First-principles data

crystal & space group & case & functional & result & measured \\
\hline
cubic BaZrO$_{3}$ & Pm-3m, #221 & uniaxial strain ∥ [110]: -1.6% & GGA-PBE & electron band mass 0.49 m_0 & - \\
α-Ta & - & - & spline MEAM (force field) & mean atomic volume 18 Å³ per atom & volume 18.06 Å³/atom (diffraction) \\